Computed values

Crystal & Space group & Case & lab value & Functional & Result \\
\hline
RbYSeTe & R3m & - & - & rev-vdW-DF2 & theoretical minimum vertical band gap 2.114 eV \\
SrCdBiF & P4/nmm & uniaxial strain ε = +2% along [110] & - & HSE06 & theoretical minimum vertical band gap 0.879 eV; strain energy 1.259 meV/atom; uniaxial stress σ (positive in tension) 0.802 GPa \\
ordered Hg0.25Zn0.75S0.25Te0.75 & R3m & in the HgCd3STe3 lattice & - & HSE06 & theoretical minimum vertical band gap 0.320 eV \\
BaCaAuAs & F-43m & in the BaCaAuSb lattice & - & HSE12s & theoretical minimum vertical band gap 1.128 eV \\
AgAl3As2Te2 & P-4m2 & (100) in-plane biaxial strain of +0.8% & - & r²SCAN & theoretical minimum vertical band gap 1.262 eV \\
ordered Cd0.8Hg0.2Se & I-4m2 & - & - & HISS & theoretical minimum vertical band gap 1.456 eV \\
monoclinic Ba2BiTaO6 & - & - & Ba2BiTaO6 (R-3): band gap = 3.2 eV (film, 40 nm, optical absorption) & HSE06 & theoretical minimum vertical band gap 3.591 eV \\
Na3InI2Cl4 & P-1 & (001) in-plane biaxial strain of +1% & - & DD-r2SCANH & theoretical minimum vertical band gap 4.699 eV \\
Ti2N2O & I4/mmm & on the lattice of Zr2N2O & - & HSE06 & theoretical minimum vertical band gap 2.147 eV \\
HfZrNiS4 & Cm & - & - & HLE16 & theoretical minimum vertical band gap 0.269 eV \\
MgSnO3 & R32 & - & - & HSE06 & theoretical minimum vertical band gap 4.106 eV \\
Al2S3 & C2/m & in the Ga2S3 lattice & unstrained Al2S3 (P61): band gap = 4.1 eV & HSE06+D3(BJ) & theoretical minimum vertical band gap 3.237 eV \\
chalcopyrite AgGaTe2 & - & - & band gap = 1.35 eV (chalcopyrite) & EV93 & theoretical minimum vertical band gap 0.748 eV \\
In2GaAsPSb & Cm & shear strain of +1.12% between the [100] and [010] directions & - & HSE06 & theoretical minimum vertical band gap 0.458 eV; strain energy 0.284 meV/atom; shearing stress 0.294 GPa \\
K3Au3P2 & R-3m & - & - & LC-ωPBE+SOC & theoretical minimum vertical band gap 5.329 eV \\
ordered Ge0.5Si0.5C & R3m & uniaxial strain ε = -0.5% along [0001] & - & B3LYP & theoretical minimum vertical band gap 3.650 eV \\
YSc2In3N6 & P3m1 & - & - & r2SCAN+rVV10 & theoretical minimum vertical band gap 1.998 eV \\
TiSi2C3 & P3m1 & - & - & HSE06 & theoretical minimum vertical band gap 1.851 eV \\
B4 MgSe & - & +1.5% (11-20) biaxial strain, out-of-plane dimension fixed & unstrained MgSe (zinc blende, F-43m): band gap = 4.05 eV (300 K) & BEEF-vdW & theoretical minimum vertical band gap 2.563 eV \\
ScPdAs & F-43m & - & - & M06-HF & theoretical minimum vertical band gap 4.835 eV \\
Cu2SiS2Te & Imm2 & - & - & revTPSS & theoretical minimum vertical band gap 0.994 eV \\
Bi4O7 & P-1 & (001) in-plane biaxial strain of +1% & unstrained Bi4O7 (P-1): band gap = 1.89 eV (optical gap quoted from earlier work) & HSE12+SOC & theoretical minimum vertical band gap 2.651 eV \\
Bi3AsS3Te3 & Pm & on the lattice of Bi3SbS3Te3 & - & PBEsol0 & theoretical minimum vertical band gap 1.448 eV \\
BaMgOPo & P63mc & - & - & HISS+SOC & theoretical minimum vertical band gap 2.046 eV \\
LaLuO3 & Pnma & -2% uniaxial strain along [100] & LaLuO3 (Pnma): optical gap = 5.6 eV (at an unstated temperature, on a single crystal) & HSEsol & theoretical minimum vertical band gap 6.203 eV \\
PbTi2O5 & Pmmn & under 4.5 GPa pressure & - & TPSSh & theoretical minimum vertical band gap 2.932 eV \\
In2GaP2As & I-4m2 & (001) in-plane biaxial strain of +1.5% & - & HSE06 & theoretical minimum vertical band gap 1.175 eV \\
Ge4SF6 & R3 & - & - & HSE06+D3(BJ) & theoretical minimum vertical band gap 4.287 eV; shear modulus (VRH average) 5.73 GPa; VRH Young's modulus 14.84 GPa; stiffness matrix element C11 25.60 GPa; stiffness matrix element C12 13.03 GPa; stiffness matrix element C13 9.44 GPa \\
ordered In0.25Ga0.25Al0.5P0.5Sb0.5 & P2 & +2.4% (001) biaxial strain, out-of-plane dimension fixed & - & HSE06 & theoretical minimum vertical band gap 0.783 eV; strain energy 12.96 meV/atom; average in-plane stress (tensile positive) 3.185 GPa \\
NbTe2Br2 & P-1 & (001) in-plane biaxial strain of +4.5% & - & LDA & theoretical minimum vertical band gap 0.346 eV \\
K2CdGeO4 & I-4 & - & - & DD-r2SCANH & theoretical minimum vertical band gap 5.784 eV \\
BiN & C2/m & - & - & DD-r2SCANH & theoretical minimum vertical band gap 1.167 eV \\